Simulation summary

Crystal; Symmetry; System; Theory; Remark; Calculated minimum direct band gap [eV]; measured
ordered GaAs0.6Sb0.4; #160; pressure: 6 GPa; r2SCAN meta-GGA; doubtful: the gap is so narrow that the bands may be crossed or inverted; 0.050; "GaAs0.6Sb0.4 (alloy, F-43m): band gap 0.95 eV (298 K, E0 transition; flash-evaporated films and bulk samples, optical measurement)"
ordered In0.75Ga0.25N; #156; ε_biax = -1% in the (0001) plane; SCAN; doubtful: the gap is so narrow that the bands may be crossed or inverted; 0.080; -
Ge1 Hf1 Nb2 O8; #8; -; HSE06@PBE; -; 3.104; -
ordered Cd0.5Zn0.5O; #156; -; DFT (PBE); doubtful: the gap is so narrow that the bands may be crossed or inverted; 0.083; -
TiAsCl; P3m1; +1% biaxial strain in the (0001) plane; GW (G0W0@PBE); -; 1.441; -
ordered Hf0.5Ti0.5O2; #47; -; rSCAN; -; 2.264; -
Al2 O6 Pb1 Ti1; #121; -; PBE0; -; 2.847; -
aluminum nitride; #225; -; GW (G0W0@PBE); -; 7.286; AlN (F-43m): smallest direct gap 5.93 eV (film, spectroscopic ellipsometry)
Cd2 Hg1 Mg2 Te5; #160; -; DFT (PBEsol); -; 0.476; -
perovskite yttrium scandate; -; ε_biax = +4.5% in the (001) plane; BLYP; -; 4.116; -
Cu2 In2 S3 Se1; #5; -; MS2; -; 0.162; CuInSe0.5S1.5 (alloy, I-42d): band gap 1.33 eV (film, 295 K, optical transmission)
platinum diselenide; -; nanosheet, uniaxial strain of +2.4% in the sheet plane, transverse to the shortest primitive vector; GLLB-SC; -; 2.053; -
Cs2Te; Fm-3m; -; HSE06@PBE; -; 3.160; Cs2Te (Pnma): band gap 3.3 eV
B2 Be3 O6; #136; uniaxially strained by -2% along [100]; HSE06@PBE; -; 9.964; -
LiGaCl4; C2/m; -; DFT-LDA; -; 3.144; -
CaTaBiO6; F-43m; on the lattice of CaTaNbO6; DFT (PBEsol); -; 1.881; -